Computed values

Q: What does DFT (LDA) give for orthorhombic TiF2Br2 (space group Cmmm)?
A: The calculated band gap is 0.41 eV.

Task: estimate the revTPSS result for monoclinic Si2CGe (space group Cm).
Answer: calculated band gap 0.00 eV

Q: What does DFT (PBEsol) give for orthorhombic ScGaB2N4 (space group Amm2) (uniaxial strain ε = +1% along [010])?
A: The calculated band gap is 1.89 eV.

Task: estimate the r2SCAN+D3(BJ) result for beta-Y2Si2O7 (space group C2/m) (+1.5% uniaxial strain along [010]).
Answer: calculated band gap 5.41 eV

Q: What does GFN1-xTB (tight binding) give for Ag3NaCl2Br2 (space group R-3m) (at 1 GPa)?
A: The calculated band gap is 2.21 eV.

Q: What does DFT (LDA) give for trigonal Li6In5Al (space group P3m1) (at 5 gigapascals)?
A: The calculated band gap is 0.00 eV.

Task: estimate the r2SCAN+D3(BJ) result for monoclinic Cd4SSe3 (space group Pm).
Answer: calculated band gap 1.20 eV

Task: estimate the GW (G0W0 from PBEsol) result for MgAgAs-type TiPtGe.
Answer: calculated band gap 1.26 eV

Q: What does r2SCAN0 give for CuPt-type GaInAs2?
A: The calculated band gap is 1.05 eV.
As measured, Ga0.5In0.5As (alloy, F-43m) has a band gap of 0.75 eV.

Task: estimate the PBE+SOC result for SrCaF4 (space group R-3m) (-1.5% biaxial strain in the (0001) plane).
Answer: calculated band gap 7.17 eV

Q: What does PBE0@PBE give for monoclinic Ga3AlN4 (space group Cm)?
A: The calculated band gap is 4.38 eV.
In experiments on Al0.25Ga0.75N (alloy), the optical gap is 4.2 eV (film, nanostructure, 10 K, approximate absorption edge, waveguide layer in GaN quantum dot heterostructure, photoluminescence excitation).

Q: What does DFT (PBE) give for trigonal BaSrCaMgSn2O8 (space group P3m1)?
A: The calculated band gap is 2.05 eV.

Q: What does PBE0@PBE give for wurtzite aluminum arsenide (space group P63mc)?
A: The calculated band gap is 3.01 eV.
As measured, AlAs (F-43m) has a band gap of 2.16 eV.

Q: What does HSE06@PBE give for orthorhombic InGaAlN3 (space group Imm2) (+2.4% equibiaxial strain in (001))?
A: The calculated band gap is 2.28 eV.

Task: estimate the DFT (LDA) result for hexagonal boron nitride (space group P63/mmc) ((0001)-plane biaxial strain: +1%, cell clamped out of plane).
Answer: calculated band gap 3.26 eV
As measured, unstrained BN (hexagonal layered, P63/mmc) has a band gap of 6.08 eV (two-photon excitation spectroscopy).

Task: estimate the DFT (r2SCAN) result for C14 NbMn2 (ferromagnetic order).
Answer: calculated band gap 0.00 eV

Q: What does GW (G0W0 from PBE) give for KBBF (KBe2BO3F2) (space group R32)?
A: The calculated band gap is 9.03 eV.
In experiments on it, the optical gap is 8.45 eV (UV absorption edge).

Q: What does DFT (PBE) give for rhombohedral silver aluminium telluride (space group R3m)?
A: The calculated band gap is 0.00 eV.
In the lab, AgAlTe2 (chalcopyrite, I-42d) shows a band gap of 2.27 eV (direct).

Task: estimate the GW (G0W0 from PBE) result for rock-salt potassium bromide (space group Fm-3m).
Answer: calculated band gap 7.15 eV
In the lab, KBr (Fm-3m) shows a band gap of 7.5 eV (rock-salt, approximate).

Task: estimate the DFT (PBE) result for trigonal WNb2C3 (space group P-3m1) (+2% equibiaxial strain in (0001)).
Answer: calculated band gap 0.00 eV

Task: estimate the WC result for an ultrathin sheet of HfZrBi2Br2 (+0.5% in-plane biaxial strain).
Answer: calculated band gap 0.00 eV

Q: What does AM05 give for an ultrathin sheet of GaGe2SbS5?
A: The calculated band gap is 0.63 eV.

Q: What does HSE06@PBE give for monoclinic Cd4HgS2Te3 (space group Cm) ((100)-plane biaxial strain: +2%, cell clamped out of plane)?
A: The calculated band gap is 0.69 eV.

Q: What does DFT (PBEsol) give for Ga7AlP3As5 (space group Pm) (+2% biaxial strain in the (001) plane)?
A: The calculated band gap is 0.62 eV.